Ga₄Se₃Te in P3m1, +1.2% uniaxial strain along [11-20] / PBE+D3(BJ) / lattice parameter a 3.861 Å / c lattice constant 16.07 Å / D_calc 5.112 g/cc / average nearest-neighbor distance 2.492 Å / minimum distance from Ga to its nearest neighbors 2.445 Å / first-shell Ga bond distance (max.) 2.627 Å
Cd₃Se₃SnTe in P3m1, on the lattice of Cd3ZnSe3Te / r2SCAN (remark: without LO-TO splitting) / highest optical phonon frequency at Γ 217 cm^-1
Ag₃InO₂ in R-3m / r2SCAN+D3(BJ)-ATM / lowest q = 0 optical phonon frequency ν_opt (minus sign if imaginary) 39.56 cm^-1
Co₄TaW in P-6m2 / PET-OMat-S (machine-learned potential) / V/N 12.3 Å^3/atom
As₂Mo₂O in R-3m, -1.5% uniaxial strain along [0001] / LAK / V/N 20.5 Å^3/atom
HfNiSi in F-43m / PBEsol / lattice parameter a 5.720 Å / D_calc 9.413 g/cc / average nearest-neighbor distance 2.477 Å / minimum distance from Hf to its nearest neighbors 2.477 Å / first-shell Hf bond distance (max.) 2.477 Å
P₄SeTi₂ in P-6m2 / r2SCAN (remark: doubtful: it includes the strain energy of another functional's geometry) / formation energy from the elements -0.13 eV atom⁻¹
NbN in Fm-3m / PET-OMAD-S (machine-learned potential) / V/N 10.5 Å^3/atom; vs expt.: volume = 10.52 Å³/atom (diffraction)
Mg₅Se₄Te in I-4m2 / PET-MAD-S 1.6 (machine-learned potential) / lowest q = 0 optical phonon frequency ν_opt (minus sign if imaginary) 49.21 cm^-1
rock-salt PbTe in Fm-3m / PBEsol / effective mass of electrons 0.13 m0; vs expt.: electron mass = 0.21 m_e (halite, density-of-states)
Sr2NbTiO6 in P4/mmm, +3% biaxial strain in the (001) plane / PBEsol / calculated band gap Eg 0.00 eV
4H-SiC in P63mc, +0.5% uniaxial strain along [0001] / PBEsol / calculated min. direct gap 3.226 eV; vs expt.: unstrained SiC (3C, F-43m): smallest direct gap = 6.0 eV (298 K)
Sn3S2Se in P-3m1 / LDA / formation energy from the elements -0.57 eV atom⁻¹
InN₃ScY in Imm2 / PBEsol / calculated min. direct gap 1.462 eV
AsGaInP in Pm, +3% biaxial strain in the (100) plane / PBEsol+D3 (remark: doubtful: the gap is so narrow that the bands may be crossed or inverted) / calculated min. direct gap 0.153 eV
GeS₂Sb₂Te₂ in R3m, +2% biaxial strain in the (0001) plane / rVV10 / V/N 28.8 Å^3/atom
In₂SSe in P-3m1 / LDA / calculated min. direct gap 0.322 eV
MoO₁₂W₃ in P4/mmm, +3.38% shear strain between [100] and [001] / AM05 (remark: doubtful: the gap is so narrow that the bands may be crossed or inverted) / calculated band gap Eg 0.07 eV
TaNbC2 in P-6m2, P-6m2 order with 100% unlike pairs / MACE-MPA-0 (machine-learned potential) / V/N 13.1 Å^3/atom
AsEuP₉ in Cmc2₁ / PBE+U / lattice parameter a 6.464 Å / unit-cell edge length b 12.69 Å / c lattice constant 12.01 Å
NiPtSi₂ in Pmn2₁, +1.5% biaxial strain in the (010) plane / PBEsol / lattice parameter a 3.550 Å / unit-cell edge length b 5.262 Å / c lattice constant 5.845 Å / D_calc 9.428 g/cc / average nearest-neighbor distance 2.358 Å / minimum distance from Si to its nearest neighbors 2.346 Å
wurtzite MgTe in P63mc, -1% biaxial strain in the (0001) plane / PBE / lattice parameter a 4.561 Å / c lattice constant 7.561 Å / D_calc 3.704 g/cc / average nearest-neighbor distance 2.803 Å / minimum distance from Mg to its nearest neighbors 2.803 Å / first-shell Mg bond distance (max.) 2.819 Å; vs expt.: unstrained MgTe (wurtzite (B4), P63mc): a = 4.53, c = 7.36 Å; unstrained MgTe (wurtzite, P63mc): density = 3.86 g/cm³ (calculated (X-ray) density)
Na2MnSnTe4 in Cm, +5.4% shear strain between [010] and [100] / PBE / density of electronic states g(E) within roughly 0.2 eV on either side of the Fermi level 0.441 states/eV per atom / electron spin polarization in an energy window around EF 33.71 % / largest local magnetic moment (spin contribution) 3.614 μ_B / energy difference ΔE with respect to the unstrained lattice 2.309 meV atom⁻¹ / shearing stress (τ) 0.439 GPa
HfO₃Sn in R-3, -1.5% biaxial strain in the (0001) plane / optB88-vdW / V/N 17.4 Å^3/atom
Ni₂ScSi₂ in I4/mmm, on the lattice of LaNi2Si2 / PBEsol / average nearest-neighbor distance 2.501 Å / mean bond length between the Sc site and its 18 nearest neighbours 3.183 Å
AlGaO₃ in R3c, +2% biaxial strain in the (11-20) plane / PBEsol / lattice parameter a 4.948 Å / c lattice constant 13.47 Å / D_calc 5.137 g/cc / average nearest-neighbor distance 1.894 Å / minimum distance from Ga to its nearest neighbors 1.914 Å / first-shell Ga bond distance (max.) 2.136 Å
Al₂AsBN₄ in Pm / PET-OMat-S (machine-learned potential) / formation energy from the elements -0.54 eV atom⁻¹
Cd₃S₅SeZn₃ in P3m1 / PBEsol / V/N 22.5 Å^3/atom
GeSiCSn in P3m1, +1.6% biaxial strain in the (0001) plane / PBE / V/N 19.6 Å^3/atom
CaCO3 in Pnma, +1.6% biaxial strain in the (001) plane, other dimensions held / PBEsol (remark: doubtful) / direction-averaged hole mass mh (harmonic mean) 2.750 m0
P, sheet, +1.6% uniaxial strain along a shortest lattice vector, other dimensions held / PET-OMat-S (machine-learned potential) (remark: without LO-TO splitting) / highest optical phonon frequency at Γ 450 cm^-1
Br₂Mg in R-3m, on the lattice of MgCl2 / PET-MAD-S 1.6+D3(BJ) (machine-learned potential) / stiffness matrix element C44 21.14 GPa / Voigt-Reuss-Hill Poisson ratio ν_VRH 0.299